| Compound | Symmetry | System | Theory | Remark | Result | observed |
|---|---|---|---|---|---|---|
| Si5 Sn1 | P31m, trigonal | neutral Si vacancy (site 5 of 5), 36-atom simulation cell | PBE | doubtful | net magnetic moment of the simulation cell (spin only) 0.249 Bohr magnetons; maximum local spin moment 0.036 Bohr magnetons | - |
| B20 CoGe | P213 | - | r2SCAN | - | E_form -0.06 eV/atom | - |
| Hf1 S4 Sn1 | P2/m, monoclinic | - | PBE+D3(BJ) | - | volume per atom 22.2 Å^3/atom | - |
| bismuth oxyselenide(100) | I4/mmm, tetragonal | 3.9 Å thick layer | PBE0 | - | IP 5.78 eV | Bi2O2Se (I4/mmm): ionisation energy = 5.1 eV (n-type, valence band level) |
| ordered Hf0.75Zr0.25O2 | Pmm2, orthorhombic | neutral O vacancy (site 2 of 6), 24-atom simulation cell | optB86b-vdW | - | calculated width of the largest electronic gap close to E_F 2.438 eV; calculated energy of the lowest unoccupied state relative to the highest occupied state 1.179 eV | - |
| TaNbC2 | C2/m | - | PBE | - | DOS near E_F (about ±0.4 eV) 0.341 states/eV per atom | - |
| calcite-type manganous carbonate | - | - | r2SCAN | - | cell parameter a 4.775 Å; cell parameter along the c axis 15.51 Å | a = 4.773, c = 15.642 Å (295 K, diffraction) |
| rock-salt ZrN | Fm-3m | - | revPBE | - | DOS near E_F (about ±0.2 eV) 0.325 states/eV per atom; average v_F 10.36 10⁵ m/s | - |
| chalcopyrite magnesium silicon arsenide | - | - | SevenNet-0 (machine-learned potential) | - | K_0 58 GPa | - |
| ScBi2FeO6 | R3 | Al substituting for Fe, 1 in 4 | LDA | not the ground state; doubtful: it includes the strain energy of another functional's geometry | ΔE_sub -4.66 eV | - |
| Hf1 S6 Zr2(11-20) | P-3m1, trigonal | 9.4 Å thick layer | r2SCAN | - | calculated lowest direct bandgap 0.813 eV | - |
| ZrGe2SiO8 | Cmmm | - | PBE | doubtful: it includes the strain energy of another functional's geometry | E_form -2.19 eV/atom | - |
| Al4 Bi2 O9 | Pbam, orthorhombic | - | PBE | doubtful: it includes the strain energy of another functional's geometry | E_form -2.38 eV/atom | - |
| sodium lithium carbonate | C2/m, monoclinic | - | PBE | - | electron band mass 0.70 m_0 | - |
| FeB-type titanium monosilicide(100) | Pnma, orthorhombic | 9.8 Å thick layer | PBE | - | DOS near E_F (about ±0.2 eV) 0.581 states/eV per atom | - |
| Al1 Ga2 In3 N6 | P31m, trigonal | neutral Ga antisite on the In site, supercell size: 36 atoms, reference: pure elements | MACE-MPA-0 (machine-learned potential) | - | defect formation energy -1.33 eV | - |
| MgP2SnS6 | - | Hg substituting for P in a sheet, 1 in 6 | r2SCAN | - | cell parameter a 6.352 Å; distance between the outermost atomic planes 3.383 Å; average distance from the dopant site to its 4 nearest neighbors 2.502 Å; ΔA_atom/A_atom -0.262 % | - |
| BN | P-6m2 | sheet, 3 layers | LDA | - | IP 6.12 eV | - |
| Ga2AlP3 | Imm2 | (100) surface, 3.9 Å film | PBE | - | calculated energy gap 2.03 eV | - |
| dibismuth tritelluride | R-3m, rhombohedral | - | HSE06@PBE | - | calculated lowest direct bandgap 0.514 eV | smallest direct gap = 0.18 eV |
| K1 O3 Rb1 Sn2 | R-3m, rhombohedral | - | PW91 | - | harmonic average of the effective mass of holes over crystal directions 0.213 m_0 | - |
| 1T-hafnium(IV) selenide | P-3m1, trigonal | free-standing 2D crystal, 1L | HSE06@PBE | - | IP 5.92 eV | - |
| S1 Se3 Ta1 W1 | P3m1, trigonal | - | LDA | - | DOS near E_F (about ±0.4 eV) 0.374 states/eV per atom | - |
| D022 titanium trialuminide | - | Hg substituting for Al (site 2 of 2), sublattice concentration 1/27 | PBE | doubtful: it includes the strain energy of another functional's geometry | ΔE_sub 1.11 eV | - |
| antifluorite Li2Se | Fm-3m | - | PBEsol | - | volume per atom 17.8 Å^3/atom | volume = 18.05 Å³/atom (diffraction) |
| As1 B1 In1 P1(11-20) | P3m1, trigonal | 7.4 Å thick layer | PBEsol | - | surface energy γ 0.32 J/m^2 | - |
| δ-GaSe | P63mc | - | r2SCAN+D3(BJ) | - | volume per atom 24.5 Å^3/atom | volume = 24.41 Å³/atom (diffraction) |
| As2 In6 P3 Sb1(10-10) | P31m, trigonal | 13.0 Å thick layer | PET-MAD-S 1.6 (machine-learned potential) | - | surface energy γ 0.53 J/m^2 | - |
| TiNbCN | P4/mmm | W substituting for Nb, 1 in 8 | PBEsol | - | cell parameter a 3.072 Å; cell parameter along the c axis 4.312 Å; average distance from the dopant site to its 6 nearest neighbors 2.149 Å; per-atom volume change ΔV/V_0 -0.544 % | - |
| simple cubic germanium | Pm-3m, cubic | substitutional Sn atom, sublattice concentration 1/32 | r2SCAN | - | ΔE_sub 0.30 eV | - |
| ordered Sn0.25Ge0.75S0.375Se0.625 | - | free-standing 2D crystal | LDA | - | EA 3.82 eV | - |
| ordered Cd0.5Zn0.5Te(11-20) | R3m, rhombohedral | 8.9 Å thick layer | MACE-MPA-0 (machine-learned potential) | - | surface energy γ 0.15 J/m^2 | - |